Computed values

Sn3Mg4 in Immm, at p = 1 GPa / PET-OMat-S (machine-learned potential) / volume 23 Å³/atom
CuPd3Fe in Cmcm / MACE-MPA-0 (machine-learned potential) / formation energy -0.1 eV/atom
ordered LaAl0.75In0.25O3 in P-1 / mBEEF (remark: doubtful: it includes the strain energy of another functional's geometry) / formation energy -3.4 eV/atom
C4H8N10O8 in P-1 / r2SCAN+rVV10 / volume 9 Å³/atom [observed: volume 9.79 Å³/atom (296 K, diffraction)]